Compound, Symmetry, Case, Functional, Result, experiment
Mo2TiWS8, Imm2, -, r2SCAN+rVV10, theoretical density 5.149 g/cc; mean nearest-neighbour distance 2.404 angstrom; unit-cell parameter a 3.200 angstrom; b-axis lattice constant 24.53 angstrom; unit-cell edge length c 5.589 angstrom; average distance from the S site to its 3 nearest neighbors 2.412 angstrom, -
Co4HfGe6, I-42m, -0.5% [110] uniaxial strain, r²SCAN, average strain perpendicular to the loading direction 0.204 %, -
Zn3Au2Sc2, C2/m, biaxially strained by -2.4% in the (100) plane, r²SCAN, volume per atom 17.3 A^3/atom, -
InGa3Al2As2Sb4, P1, P1 order with 36% unlike pairs, mTASK, calculated bandgap energy 1.12 eV, -
Pb6IrO, P-31m, -, GGA-PBEsol, lowest zone-center optical phonon frequency (negative if imaginary) -108.8 cm-1, -
NaHCl2, Pnnm, "uniaxial strain ∥ [010]: +4.5%, transverse dimensions constant", TASK, directionally averaged hole effective mass (harmonic mean) 2.033 mₑ, -
rock-salt CdS, -, -, SCAN+rVV10, volume per atom 20.1 A^3/atom, CdS (F-43m): volume 24.81 Å³/atom (diffraction)
AuCs4H3, Fmmm, -, SevenNet-0 (machine-learned potential), formation energy -0.19 eV per atom, -
WHf8, I4/mmm, -, AM05, density of states within about 0.2 eV of the Fermi energy 1.536 states/eV per atom, -
VMnIrRh, Pmmm, -, DFT-LDA, formation energy -0.34 eV per atom, -
V2Se3SH2, R3m, -, rev-vdW-DF2, volume per atom 14.5 A^3/atom, -
LuCaLiF6, P3, -, PET-MAD-S 1.6 (machine-learned potential), formation energy -4.08 eV per atom, -
GaLiS2, I-42d, -, GGA-PBEsol, CBM effective mass 0.33 mₑ, -
NbNaS2, P-6m2, -, DFT-LDA, CBM effective mass 0.52 mₑ, -
SnBi2SrO6, R3, biaxially strained by -1.6% in the (10-10) plane, GGA-PBEsol, CBM effective mass 1.06 mₑ, -
SnZn7, Fm-3m, -, r²SCAN, formation energy 0.15 eV per atom, -